{"formula": "PbMgC2O6", "sg": "R-3", "xc": "HSE06", "density [g/cm³]": 4.959, "mean distance to the nearest neighbour [Å]": 1.492, "lattice constant a [Å]": 4.931, "lattice constant c [Å]": 16.77, "mean distance from the Pb site to its 6 nearest neighbours [Å]": 2.599}
{"formula": "HfTiRh6", "sg": "P4/mmm", "xc": "BLYP", "volume [Å³ per atom]": 15.5}
{"formula": "ordered Sn0.25Ge0.75Se", "sg": "Cm", "xc": "r2SCAN+rVV10", "volume [Å³ per atom]": 28.9}
{"formula": "zinc-blende CdSe", "sg": "F-43m", "case": "+3% uniaxial strain along [110], other dimensions held", "xc": "r2SCAN", "energy relative to the unstrained cell [meV/atom]": 6.085, "uniaxial stress, positive in tension [GPa]": 2.210}
{"formula": "ordered Ta1.5Nb0.5W", "sg": "P4/mmm", "xc": "r2SCAN+SOC", "density of states within about 0.2 eV of the Fermi level [states/eV per atom]": 0.944}
{"formula": "Be2Zn2STe3", "sg": "P-4m2", "xc": "DD-RSH-CAM", "calculated smallest direct gap [eV]": 2.532}
{"formula": "InAl3PSb3", "sg": "R3m", "case": "on the lattice of GaAl3PSb3", "xc": "PET-MAD-S 1.6 (machine-learned potential)", "remark": "without LO-TO splitting", "top optical phonon [cm⁻¹]": 433}
{"formula": "BaLa", "sg": "P-6m2", "xc": "r2SCAN", "volume [Å³ per atom]": 47.3}
{"formula": "ThSi2-type YSi2", "sg": "I41/amd", "case": "+1.5% biaxial strain in the (001) plane", "xc": "r2SCAN", "strain normal to the (001) plane [%]": -2.361}
{"formula": "Cs2AgBiCl6 double perovskite", "case": "-0.8% biaxial strain in the (001) plane", "xc": "rev-vdW-DF2", "volume [Å³ per atom]": 31.5, "experiment": "unstrained Cs2AgBiCl6 (Fm-3m): volume = 31.43 Å³/atom (293 K, diffraction)"}
{"formula": "NaIO3", "sg": "R3c", "xc": "HSE06", "calculated band gap [eV]": 3.96}
{"formula": "SrLaAgIn", "sg": "F-43m", "xc": "LDA", "lowest optical phonon at the zone centre (negative if imaginary) [cm⁻¹]": 58.09}
{"formula": "Cs3RbPd2Te2Se2", "sg": "P1", "xc": "PET-OMAD-S+D3(BJ) (machine-learned potential)", "volume [Å³ per atom]": 31.3}
{"formula": "beta-HgS", "xc": "PET-MAD-S 1.6 (machine-learned potential)", "volume [Å³ per atom]": 26.2, "experiment": "volume = 25.05 Å³/atom (diffraction)"}
{"formula": "Al2GaP3", "sg": "P3m1", "xc": "PBEsol", "calculated smallest direct gap [eV]": 2.018}
{"formula": "MoVW2", "sg": "F-43m", "xc": "r2SCAN", "resistivity at 300 K [μΩ cm]": 4.4}